{"compound": "BaPbSn2F8", "space_group": "Imm2", "method": "DFT (PBEsol)", "E_form [eV per atom]": -2.66}
{"compound": "HgZn4Te5", "space_group": "I-4m2", "system": "+3.6% shear strain between [100] and [001]", "method": "DFT (r2SCAN)", "remark": "without LO-TO splitting", "highest phonon wavenumber at q = 0 (without LO–TO splitting) [1/cm]": 194}
{"compound": "platinum indium silicide Pt₆InSi", "space_group": "P4/mmm, #123", "method": "SevenNet-0 (machine-learned potential)", "VRH shear modulus G [GPa]": 28.87, "E_VRH [GPa]": 83.05, "single-crystal elastic constant C11 [GPa]": 246.6, "single-crystal elastic constant C12 [GPa]": 220.7, "single-crystal elastic constant C13 [GPa]": 207.4, "single-crystal elastic constant C33 [GPa]": 260.6}
{"compound": "1T-NbTe₂", "space_group": "P3̄m1, #164", "system": "-1.5% uniaxial deformation along [11̄00]", "method": "r2SCAN+D3(BJ)", "density of states within about 0.2 eV of the Fermi energy [states/eV per atom]": 0.626, "avg. Fermi velocity vF [10⁵ m/s]": 4.597, "E_strained − E_unstrained [meV atom⁻¹]": 1.763, "uniaxial stress (tension positive) [GPa]": -1.452}
{"compound": "intermetallic WAu₅", "space_group": "Cmmm, #65", "method": "PET-OMAD-S (machine-learned potential)", "incompressibility [GPa]": 191}
{"compound": "barium hafnium tin oxide Ba₃Hf₂SnO₉", "space_group": "P3̄m1, #164", "method": "HISS+SOC", "computed band gap Eg [eV]": 6.76}
{"compound": "intermetallic TiTaNb₂Mo₄", "space_group": "R3̄m, #166", "method": "hybrid DFT (HSE06)", "computed band gap Eg [eV]": 0.00}
{"compound": "KSrHgP", "space_group": "F-43m", "method": "WC", "hole eff. mass (directional harmonic avg.) [m₀]": 0.231}
{"compound": "BaSr2SnC", "space_group": "P4/mmm", "method": "DFT (PBEsol)", "E_form [eV per atom]": -0.01}
{"compound": "intermetallic CaAu₂Ga₃", "space_group": "P6/mmm, #191", "method": "DFT (PBEsol)", "ρ0λ along c [10⁻¹⁶ Ω m²]": 11.93}
{"compound": "intermetallic Cd₄LaY", "space_group": "F4̄3m, #216", "method": "hybrid DFT (HSE06)", "incompressibility [GPa]": 56}
{"compound": "intermetallic FePtNi", "space_group": "I4mm, #107", "system": "(110) biaxial strain, ε = +2.4%", "method": "DFT (PBEsol)", "net magnetic moment μ [μ_B/atom]": 1.25}
{"compound": "Ag3CuCl4", "space_group": "I-42m", "method": "hybrid DFT (HSE06)", "unit-cell parameter a [Å]": 5.905, "cell length c [Å]": 11.74, "density ρ [g/cc]": 4.291, "avg. NN distance rNN [Å]": 2.460, "smallest first-neighbour distance of silver [Å]": 2.618, "longest Ag–neighbour distance in the first coordination sphere [Å]": 2.628}
{"compound": "ordered CaSe₀.₇₅Te₀.₂₅", "space_group": "I4/mmm, #139", "method": "DFT (PBEsol)", "E_form [eV per atom]": -1.93}
{"compound": "CuBa₂O₂Br", "space_group": "R3̄m, #166", "expt.": "volume 25.94 Å³/atom (diffraction)", "method": "DFT (r2SCAN)", "mean atomic volume [Å³ per atom]": 26.1}
{"compound": "indium gallium aluminum antimonide In₂GaAl₂Sb₅", "space_group": "Imm2, #44", "method": "PET-MAD-S 1.6+D3(BJ) (machine-learned potential)", "E_form [eV per atom]": -0.20}
{"compound": "intermetallic Ti₂VCu", "space_group": "P4₂/mmc, #131", "method": "HSE03", "density of states within about 0.4 eV of the Fermi energy [states/eV per atom]": 0.806}
{"compound": "intermetallic Rh₂In₃", "space_group": "P3̄m1, #164", "system": "-1.6% uniaxial deformation along [0001]", "method": "DFT (PBEsol)", "lowest zone-centre optic mode frequency (negative when imaginary) [1/cm]": 103.7}
{"compound": "intermetallic TaNi₂Sn", "space_group": "Fm3̄m, #225", "method": "DFT (r2SCAN)", "density ρ [g/cc]": 11.99, "avg. NN distance rNN [Å]": 2.657, "unit-cell parameter a [Å]": 6.136, "⟨d⟩ from the Ta site to its 8 NNs [Å]": 2.657}
{"compound": "Bi₂Sc₆PS₃", "space_group": "C2/m, #12", "method": "DFT (PBEsol)", "remark": "without LO-TO splitting", "highest phonon wavenumber at q = 0 (without LO–TO splitting) [1/cm]": 319}
{"compound": "Ca₃S₂Te", "space_group": "P3̄m1, #164", "system": "(0001) biaxial strain, ε = -1.5%", "method": "DFT (r2SCAN)", "E_strained − E_unstrained [meV atom⁻¹]": 4.004, "average in-plane stress (tensile positive) [GPa]": -1.591}
{"compound": "BaGe2Sn3", "space_group": "P6/mmm", "method": "r2SCAN+SOC", "density of states within about 0.2 eV of the Fermi energy [states/eV per atom]": 0.436}
{"compound": "Al₆As₅Sb", "space_group": "C222, #21", "system": "under an applied pressure of 1 GPa", "method": "B3LYP", "computed band gap Eg [eV]": 2.38}
{"compound": "titanium tantalum vanadium germanide Ti₂TaVGe₂", "space_group": "P4̄m2, #115", "method": "DFT (LDA)", "mean atomic volume [Å³ per atom]": 15.2}